Calculated properties

Formula & Symmetry & Case & measured & Functional & Volume [Å³/atom] \\
\hline
beta-tungsten & - & -0.5% uniaxial strain along [110] & unstrained W (Pm-3n): volume 16.42 Å³/atom (diffraction) & r²SCAN+SOC & 16.1 \\
MgK₂C₂O₆ & R-3m & - & - & PET-OMAD-S+D3(BJ) (machine-learned potential) & 11.6 \\